Computed values

Q: What does HSEsol give for Ag2HgSnSe4 in Pmn21?
A: The formation energy is -0.32 eV/atom.

Task: estimate the r2SCAN meta-GGA result for triclinic WTe4O5F20 in P-1.
Answer: electronic permittivity by r2SCAN 2.24

Measurements on BaAg2SiS4 (I-42m) find a smallest direct gap of 2.7 eV (powder, diffuse reflectance).
Q: What does G₀W₀@r2SCAN give for orthorhombic BaAg2SiS4 in I222 (start: r²SCAN)?
A: The least direct gap by G0W0 from r2SCAN is 2.63 eV and the excess of the least direct gap over the band gap by G0W0 from r2SCAN is 0.47 eV.

Q: What does r2SCAN meta-GGA give for hexagonal Hf4Al3C6 in P63/mmc?
A: The shear modulus is 178 GPa and the Young's modulus is 420 GPa.

Q: What does RPBE give for a (100)-oriented surface of tetragonal C8F8 in I41/a?
A: The adsorption energy of H by RPBE is 0.99 eV.

Q: What does band alignment (HSE06, as a correction to r2SCAN+rVV10) give for a (0001)-oriented surface of tetradymite-type Sb2Te2Se?
A: The margin for making hydrogen at pH 7 by HSE06 is -0.16 eV, the margin for making oxygen at pH 7 by HSE06 is -0.77 eV and the limiting margin for splitting neutral water by HSE06 at the most stable face is -0.77 eV.

Measurements on MgCl2 (R-3m) find a volume of 21.88 Å³/atom (diffraction).
Task: estimate the r2SCAN meta-GGA result for alpha-MgCl2 (non-spin-polarized).
Answer: volume 23.3 Å³/atom

Experiment gives CsCdBr3 (P63/mmc) a formation enthalpy of -743 kJ/mol, or -1.54 eV/atom (powder, 298.1 K, solution calorimetry).
Task: estimate the r2SCAN+rVV10 result for cubic perovskite CsCdBr3.
Answer: formation energy -1.48 eV/atom

Q: What does r2SCAN meta-GGA give for tetragonal V2Pt3 in I4/mmm?
A: The shear modulus is 115 GPa and the Young's modulus is 294 GPa.

Q: What does HSE06 hybrid DFT give for pyrochlore Tb2Ti2O7?
A: The volume is 11.7 Å³/atom.

Q: What does the study of adsorption in HSE06+D4 (starting from r2SCAN's structures) give for a (211)-oriented surface of tetragonal Hf3Ge2 in P4/mbm?
A: The adsorption energy of CO by HSE06+D4 is -2.68 eV.

Q: What does the study of a defect (r2SCAN, against HSE06's band edges, with one trapped carrier's self-interaction removed) give for Rb_Mg in tetragonal MgZn3Se4 in I-42m?
A: The defect's formation energy in mid-gap, under the growth that favours it is 2.27 eV.